How well do first-principles methods describe DyCuSi (P63/mmc)?

Lattice constant c. Calculations give 7.52 Å with DFT-PBEsol. Measurements give 7.416 Å (diffraction).

Volume. Calculations give 18.6 Å³/atom with MACE-MPA-0 (machine-learned potential), 18.11 Å³/atom with DFT-PBEsol and 18.4 Å³/atom with DFT (r2SCAN). In the lab it is 18.40 Å³/atom (diffraction).

Lattice constant a. Calculations give 4.085 Å with DFT-PBEsol. Experiment gives 4.146 Å (diffraction).